{"formula": "ScTaO4", "sg": "P-4m2", "xc": "r2SCAN", "remark": "doubtful: it includes the strain energy of another functional's geometry", "formation energy from the elements [eV per atom]": -3.36}
{"formula": "Ni", "sg": "Fm-3m", "xc": "RPBE", "V/N [Å³/atom]": 11.2, "measured": "volume 10.94 Å³/atom (293 K, diffraction)"}
{"formula": "AlB3N4", "sg": "No. 25", "case": "at 3 GPa", "xc": "rev-vdW-DF2", "calculated bandgap [eV]": 2.62}
{"formula": "Cd2CaN2", "sg": "I4/mmm", "xc": "MACE-MPA-0 (machine-learned potential)", "remark": "without LO-TO splitting", "top zone-centre optical mode [cm^-1]": 446}
{"formula": "Y4Ga3AlN8", "sg": "No. 156", "xc": "PET-OMat-S (machine-learned potential)", "shear modulus (VRH average) [GPa]": 43.73, "isotropic Young's modulus in the Voigt–Reuss–Hill (VRH) scheme [GPa]": 117.3, "elastic stiffness constant C11 [GPa]": 191.5, "elastic stiffness constant C12 [GPa]": 74.48, "elastic stiffness constant C13 [GPa]": 91.28, "elastic stiffness constant C33 [GPa]": 219.5}
{"formula": "TaNb3", "sg": "Fm-3m", "case": "-1% biaxial strain in the (001) plane", "xc": "PBEsol", "near-Fermi-level density of states (DOS, window half-width ≈ 0.2 eV) [states/eV per atom]": 1.430, "average Fermi velocity [10⁵ m/s]": 5.383, "energy relative to the unstrained structure [meV/atom]": 3.181, "mean biaxial stress (tension positive) [GPa]": -2.667}
{"formula": "Zn6SeTe5", "sg": "No. 156", "case": "uniaxial strain ∥ [1-100]: -2%", "xc": "PBEsol", "unit-cell parameter a [Å]": 4.180, "c lattice constant [Å]": 20.95, "ρ [g/cm^3]": 5.729, "avg. NN distance r_NN [Å]": 2.565, "min. Te–1NN distance [Å]": 2.596, "maximum distance from Te to its first-shell neighbors [Å]": 2.637}
{"formula": "ordered CdTe0.5Se0.5", "sg": "No. 99", "xc": "rev-vdW-DF2", "V/N [Å³/atom]": 25.7}
{"formula": "B2NSb", "sg": "No. 187", "xc": "rev-vdW-DF2", "formation energy from the elements [eV per atom]": 1.59}
{"formula": "2H-aluminium phosphide", "xc": "PBEsol", "formation energy from the elements [eV per atom]": -0.58, "measured": "AlP (F-43m): formation enthalpy -166.5 kJ/mol (single crystal, 298 K)"}
{"formula": "HfSnSe4", "case": "freestanding sheet, ε_xx = +2%, other strain components zero, x ∥ shortest lattice vector", "xc": "LDA", "vacuum work function [eV]": 6.26}
{"formula": "Fe5NiO8", "sg": "R-3m", "xc": "PBEsol", "remark": "not the ground state", "V/N [Å³/atom]": 10.3}
{"formula": "beta-tellurium trioxide", "case": "at 10 GPa", "xc": "PBE+D3(BJ)", "calculated E_g (direct) [eV]": 0.564}
{"formula": "Ag2Sn3", "sg": "No. 164", "case": "ε = -3% along [11-20], all other strain components zero", "xc": "PBE", "avg. NN distance r_NN [Å]": 2.882, "min. Sn–1NN distance [Å]": 2.868, "maximum distance from Sn to its first-shell neighbors [Å]": 3.659}
{"formula": "Cd3Se2Te", "sg": "No. 156", "case": "biaxially strained by +2% in the (0001) plane", "xc": "PBEsol", "energy relative to the unstrained structure [meV/atom]": 5.815, "mean biaxial stress (tension positive) [GPa]": 1.530}
{"formula": "ordered Ga0.5Al0.5As", "sg": "No. 156", "xc": "HSE06@PBE", "calculated E_g (direct) [eV]": 1.488}
{"formula": "Cs2PdCl4", "sg": "P4/mmm", "xc": "PBE", "minimum optical phonon frequency ω_min at the Γ point (imaginary modes negative) [cm^-1]": 47.51}
{"formula": "Cd2AlO4", "sg": "No. 227", "xc": "PET-OMat-S (machine-learned potential)", "bulk modulus B [GPa]": 130}
{"formula": "SnSiO4", "sg": "Cmmm", "case": "-1.6% biaxial strain in the (100) plane", "xc": "LDA", "energy relative to the unstrained structure [meV/atom]": 9.109, "mean biaxial stress (tension positive) [GPa]": -9.722}
{"formula": "sodium bromide (NaBr)", "sg": "No. 216", "xc": "PBEsol", "average high-frequency dielectric constant": 2.356, "long-wavelength refractive index n_∞ averaged over polarisation directions": 1.535, "birefringence Δn (n_e − n_o)": 0.000, "measured": "NaBr (B1, Fm-3m): refractive index 1.6412 (at 589 nm); NaBr (phase not stated): electronic permittivity 2.6 (from n squared)"}
{"formula": "Li2VSe2", "sg": "No. 115", "xc": "MACE-MPA-0 (machine-learned potential)", "elastic stiffness constant C44 [GPa]": 11.40, "polycrystalline Poisson's ratio ν (Hill average)": 0.300, "longitudinal wave velocity of the polycrystalline aggregate [km/s]": 3.587, "aggregate shear-wave velocity V_S [km/s]": 1.919, "θ_D^el [K]": 229.9}
{"formula": "CdZnSeTe", "sg": "No. 160", "xc": "PET-OMat-S (machine-learned potential)", "remark": "without LO-TO splitting", "top zone-centre optical mode [cm^-1]": 194}
{"formula": "ZrSi2N4", "sg": "No. 6", "case": "uniaxial strain ∥ [100]: +2%", "xc": "PBE", "energy relative to the unstrained structure [meV/atom]": 1.961, "uniaxial stress (+ tensile, − compressive) [GPa]": 2.574}
{"formula": "zinc silicon nitride (ZnSiN2)", "sg": "No. 156", "xc": "PBEsol", "direction-averaged hole mass m_h (harmonic mean) [m₀]": 0.661, "shear modulus (VRH average) [GPa]": 95.05, "isotropic Young's modulus in the Voigt–Reuss–Hill (VRH) scheme [GPa]": 242.8, "elastic stiffness constant C11 [GPa]": 323.2, "elastic stiffness constant C12 [GPa]": 129.1}
{"formula": "Al2ZrO5", "sg": "No. 63", "case": "biaxially strained by +1% in the (001) plane", "xc": "PBEsol", "direction-averaged hole mass m_h (harmonic mean) [m₀]": 1.087, "energy relative to the unstrained structure [meV/atom]": 2.095, "mean biaxial stress (tension positive) [GPa]": 2.999}
{"formula": "Sc2Ge2Se5", "sg": "No. 164", "xc": "LDA", "calculated bandgap [eV]": 0.72}
{"formula": "3C-SiC", "sg": "F-43m", "case": "-3% biaxial strain in the (001) plane", "xc": "EDIP (force field)", "minimum optical phonon frequency ω_min at the Γ point (imaginary modes negative) [cm^-1]": 1027}
{"formula": "Sc2GaIn3N6", "sg": "Cm", "xc": "PBEsol", "electron effective mass [m₀]": 0.18}
{"formula": "Na2Zn2CSe", "sg": "No. 99", "xc": "PBEsol", "elastic stiffness constant C13 [GPa]": 0.03, "elastic stiffness constant C33 [GPa]": 34.46, "elastic stiffness constant C44 [GPa]": 14.72, "polycrystalline Poisson's ratio ν (Hill average)": 0.186, "longitudinal wave velocity of the polycrystalline aggregate [km/s]": 3.730, "aggregate shear-wave velocity V_S [km/s]": 2.317}
{"formula": "Ti2NbMo3", "sg": "Cmmm", "case": "-2.4% biaxial strain in the (001) plane", "xc": "PBE", "near-Fermi-level density of states (DOS, window half-width ≈ 0.2 eV) [states/eV per atom]": 1.151}
{"formula": "Ag2AlGaTe4", "sg": "I-4", "xc": "PBEsol", "formation energy from the elements [eV per atom]": -0.26}
{"formula": "Li4CuAsF3", "sg": "P6/mmm", "case": "+0.75% uniaxial strain along [0001]", "xc": "LDA", "near-Fermi-level density of states (DOS, window half-width ≈ 0.2 eV) [states/eV per atom]": 0.444}